Simulation summary

crystal & space group & system & method & remark & result & experimental value \\
\hline
Ba2CuO3Br & C2/m & - & r2SCAN+rVV10 & - & magnetic moment per atom 0.07 Bohr magnetons per atom & - \\
Au$_{2}$CaGd & No. 225 & - & r²SCAN & - & density 10.49 g cm⁻³; E$_{hull}$ (compound itself excluded from the hull) 31 meV/atom; cohesive energy 4.07 eV per atom; electronic density of states at the Fermi level N(E$_{F}$) 0.61 per eV per atom & - \\
silver indium telluride & No. 122 & - & PBE & - & density 5.66 g cm⁻³; cohesive energy 2.71 eV per atom & density = 6.12 g/cm³ (chalcopyrite, X-ray), cohesive energy = 2.68 eV per atom (heat of atomization) \\
caesium hexafluorotitanate & No. 225 & - & r²SCAN & - & magnetic moment per atom 0.00 Bohr magnetons per atom & - \\
BaLaMn$_{2}$O$_{6}$ & No. 148 & - & PBE+U & - & calculated band-gap energy 1.15 eV & - \\
AgCsS & No. 63 & - & optB86b-vdW & - & cell volume per atom 32.3 Å^3/atom & - \\
As$_{3}$Ca$_{2}$CuMn$_{2}$ & No. 194 & - & r²SCAN & - & formation energy -0.93 eV per atom & - \\
Co$_{2}$CuPd$_{2}$ & No. 92 & - & r²SCAN & - & formation energy 0.04 eV per atom & - \\
Ca$_{2}$EuNSb & No. 123 & - & r²SCAN & - & modulus of elasticity in shear 50 GPa; Young's modulus 117 GPa & - \\
BCLa$_{2}$O$_{2}$ & No. 107 & - & r²SCAN & - & formation energy -1.69 eV per atom & - \\
B$_{6}$Co$_{9}$LaMn$_{3}$ & No. 160 & - & r²SCAN & - & largest site-resolved magnetic moment 3.20 Bohr magnetons; J$_{s}$ 0.34 T; abs(P(E$_{F}$)) 9 %; FM stabilisation energy against the most favourable competing order -26 meV per magnetic atom & - \\
Ga$_{3}$Hf$_{2}$ & No. 43 & - & PBE & - & bulk modulus K 116 GPa & - \\
FeVSiO5 & C2/c & - & r2SCAN+U & - & cell volume per atom 11.2 Å^3/atom & - \\
CsRbS & No. 62 & - & HSE06 & - & calculated band-gap energy 3.32 eV & - \\
BeFe$_{4}$P & No. 97 & double counting: fixed, kelvin: 600 & PBEsol+DMFT at 600 K with a fixed double counting, paramagnetic & - & E$_{g}$ (DMFT, paramagnetic) 0.0 eV; DMFT quasiparticle mass enhancement m*/m$_{b}$ 2.7; γ per formula unit (DMFT) 117.4 mJ/(mol K²); largest screened local moment along one axis from paramagnetic DMFT 1.2 Bohr magnetons; max. local √⟨m_z²⟩ (DMFT) 2.07 Bohr magnetons & - \\
lead chlorobromide & No. 74 & - & r2SCAN+rVV10 & - & calculated band-gap energy 3.19 eV & - \\
Al$_{4}$CoTiZn & No. 123 & - & r²SCAN & - & formation energy -0.43 eV per atom & - \\
lithium nickelate & No. 2 & - & r2SCAN+U+rVV10 & - & formation energy -1.49 eV per atom & LiNiO2 (R-3m): formation enthalpy = -593.2 kJ/mol (powder, 298 K, high-temperature oxide melt drop solution calorimetry) \\
Li$_{7}$Ni$_{3}$O$_{10}$ & No. 12 & - & r2SCAN+U & the magnetic order is undecided & magnetic moment per atom 0.05 Bohr magnetons per atom & - \\
ZrNi3Be2 & P-62m & - & r²SCAN & - & magnetic moment per atom 0.00 Bohr magnetons per atom & - \\
BaBiF6 & R-3 & start: HSE06 & G₀W₀@HSE06 & - & min. E$_{g}$^dir (G0W0, HSE06 start) 3.84 eV; minimum direct gap minus fundamental gap (G0W0 on HSE06) 0.32 eV & - \\
Li$_{5}$O$_{8}$V$_{3}$ & No. 5 & - & r2SCAN+U & the magnetic order is undecided & magnetic moment per atom 0.00 Bohr magnetons per atom & - \\
AcCuS$_{2}$ & No. 36 & - & r²SCAN & - & formation energy -1.69 eV per atom & - \\
IrSiU & No. 62 & - & r²SCAN & - & largest site-resolved magnetic moment 1.89 Bohr magnetons; J$_{s}$ 0.00 T; abs(P(E$_{F}$)) 0.0 %; FM stabilisation energy against the most favourable competing order -58 meV per magnetic atom & - \\